Simulation summary

We ran PBE on Ga substituting for Si (next to 1 Si and 3 Sn) in Si2GeSn (P3m1) (1 in 18) and found that its cell parameter a is 4.108 Å, its lattice parameter c is 6.815 Å, its average distance from the impurity site to the 4 nearest atoms is 2.544 Å and its relative change in mean atomic volume is 0.057 %.
We ran PBE on ordered Cd$_{0.5}$Zn$_{0.5}$S (10$\bar{1}$0) (P6$_{3}$mc) (6.9 Å film) and found that its theoretical bandgap is 1.48 eV.
We ran rev-vdW-DF2+U on GdPt$_{3}$ (Pm$\bar{3}$m) and found that its total magnetic moment per atom is 1.76 μB per atom.
When a substitutional I impurity at the Te site in ordered Mg$_{0.75}$Zn$_{0.25}$Te (P$\bar{4}$3m) (1 in 16) is calculated with PBE0 (remark: doubtful: the k-mesh, or the interpolation on it, may be too coarse), the theoretical widest DOS gap near the Fermi level E$_{F}$ is 2.337 eV.
When BiSbSTe$_{2}$ (Pm) is calculated with PBEsol, the atomic volume is 30.5 A^3/atom.
When a neutral interstitial Cu atom in sinoite (Si$_{2}$N$_{2}$O) (30-atom cell, from the pure elements) is calculated with BLYP+D3(BJ) (remark: doubtful: it includes the strain energy of another functional's geometry), the E$_{form}$ is 4.08 eV.
When the (100) surface of TaTe4 (P4/mcc) (6.6 Å film) is calculated with PBE, the surface energy is 0.10 J m-2.
When TiWO$_{5}$ (100) (Pmn2$_{1}$) (9.4 Å film) is calculated with PBEsol, the nearest-neighbor distance averaged over all atoms is 1.785 Å, the film thickness t from the outermost nuclear positions is 8.422 Å and the shortest nearest-neighbor distance is 1.689 Å.
We ran HSE06@PBE on BiTeCl (P6$_{3}$mc) and found that its theoretical bandgap is 1.74 eV. When BiTeCl (P63mc) is measured, the band gap is 0.7 eV (polar hexagonal layered, optical spectroscopy).
We ran r2SCAN+rVV10 on neutral In on the P site (site 2 of 2) in ordered InP$_{0.75}$As$_{0.25}$ (Amm2) (32-atom cell) (remark: doubtful: the moment doesn't fit the electron count, so bands are partly filled on this k-mesh) and found that its net spin magnetic moment per cell is 0.763 μB and its maximum spin magnetic moment on a single atom is 0.109 μB.
When a substitutional Zn impurity at the Cd site in CdSnAs$_{2}$ (R$\bar{3}$m) (1 in 7) is calculated with MACE-MPA-0 (machine-learned potential), the ΔE$_{sub}$ is 0.08 eV.
When a substitutional Sb impurity at the Ti site (3-fold site) in NaBiTi$_{2}$O$_{6}$ (R3) (1 in 8) is calculated with r²SCAN, the net spin magnetic moment per cell is 1 μB and the maximum spin magnetic moment on a single atom is 0.173 μB.